Computed values

CuYOSe (P4/nmm, tetragonal), pressure: 7.5 GPa
functional: DD-PBE0
calculated direct gap Eg,dir: 2.660 eV
experiment: CuYOSe (tetragonal, P4/nmm) at ambient pressure: optical gap 2.58 eV (powder, direct, diffuse reflection)

PdZnLa2O6 (R-3, rhombohedral)
functional: GGA-PBEsol
c13: 117.9 GPa
c33: 236.2 GPa
c44: 45.11 GPa
polycrystalline Poisson's ratio ν (Hill average): 0.362
polycrystalline P-wave velocity: 5.599 km/s
polycrystalline transverse sound velocity: 2.603 km/s

Rb4SeTe (R-3m)
functional: r²SCAN+D4
heat of formation: -1.21 eV per atom

AgIrPt2 (Pmmm, orthorhombic)
functional: HSE06 hybrid DFT
remark: doubtful: it includes the strain energy of another functional's geometry
heat of formation: 0.16 eV per atom

ordered AgAlTe0.5S1.5 (C2, monoclinic)
functional: DFT-LDA
conduction-band effective mass: 0.19 m0

Ba2CoGa (R3m), on the lattice of Ba2PtGa
functional: r2SCAN meta-GGA
lowest optical-branch frequency at the BZ center (negative for an imaginary mode): 38.13 cm^-1

Sc4InAl (P-6m2)
functional: GGA-PBEsol
K0: 74 GPa

InVHf2 (P4/mmm, tetragonal)
functional: rSCAN
heat of formation: -0.11 eV per atom

Ba2NF (R-3m, rhombohedral), (0001) in-plane biaxial strain of +2.4%, no out-of-plane cell relaxation
functional: GGA-PBEsol
E_strained − E_unstrained: 10.01 meV atom⁻¹
mean in-plane stress (negative in compression): 2.859 GPa

Pt3Mg2Si (R-3m, rhombohedral)
functional: SG4
atomic volume: 15.8 Å3/atom

MoCoSi (P-62m)
functional: HLE17
remark: doubtful: the average over energy may be far from the value at the Fermi level itself, and can even change the other way
electronic DOS in a window of about ±0.2 eV centered on the Fermi energy: 1.090 states/eV per atom

BaMnWO6 (P312), +2% uniaxial strain along [11-20], other dimensions held
functional: CHGNet 0.3.0 (machine-learned potential)
remark: without LO-TO splitting
ω_max(Γ): 713 cm^-1

ordered Ta0.75Nb0.25Ga (Cm, monoclinic)
functional: r2SCAN meta-GGA
heat of formation: -0.31 eV per atom

ordered Sc0.25Al0.75N (Amm2, orthorhombic), -2.4% [010] uniaxial strain, lateral dimensions fixed
functional: DD-r²SCANH
calculated direct gap Eg,dir: 5.070 eV

ordered Hf0.5Zr0.25Ti0.25N (P-6m2, hexagonal)
functional: r2SCAN meta-GGA
heat of formation: -1.83 eV per atom

Nb3Al5 (Cmmm)
functional: GGA-PBEsol
θD from the mean sound velocity: 503.1 K

ordered Sn0.25Ge0.5Si0.25O2 (Immm, orthorhombic)
functional: HSE06 hybrid DFT
heat of formation: -1.88 eV per atom

IrCo2Al2Ga (I4/mmm)
functional: DFT-LDA
electronic DOS in a window of about ±0.4 eV centered on the Fermi energy: 0.445 states/eV per atom
maximum site-projected spin moment: 0.016 μ_B

ordered MgAl0.5In1.5Se4 (R-3m, rhombohedral)
functional: GGA-PBEsol
polycrystalline P-wave velocity: 4.133 km/s
polycrystalline transverse sound velocity: 2.010 km/s
θD from the mean sound velocity: 230.6 K

brownmillerite In2Sr2O5, uniaxial strain ∥ [100]: -1.6%
functional: r2SCAN meta-GGA
lattice parameter a: 15.61 Å
b: 6.104 Å
cell parameter along the c axis: 5.863 Å
crystallographic density Dx: 5.766 g/cm3
mean nearest-neighbour distance: 2.163 Å
minimum first-shell coordination distance d_min of O: 2.021 Å
experiment: In2Sr2O5 (Ima2): a = 15.84, b = 6.049, c = 5.81 Å (diffraction, on the paper's own axes)

RaSrSeTe (R3m)
functional: PET-MAD-S 1.6 (machine-learned potential)
lowest optical-branch frequency at the BZ center (negative for an imaginary mode): 58.37 cm^-1

Cs2AgSbCl6 double perovskite (Fm-3m)
functional: r2SCAN meta-GGA
lattice parameter a: 10.69 Å
crystallographic density Dx: 3.846 g/cm3
mean nearest-neighbour distance: 2.881 Å
experiment: a = 10.664 Å (single crystal, 213 K, single-crystal X-ray diffraction)

Zr2NbIr (Ama2)
functional: r²SCAN+D3(BJ)-ATM
electronic DOS in a window of about ±0.2 eV centered on the Fermi energy: 0.917 states/eV per atom

MgHgSn2P4 (I-4), +0.8% uniaxial strain along [001]
functional: DD-RSH-CAM
calculated Eg: 1.27 eV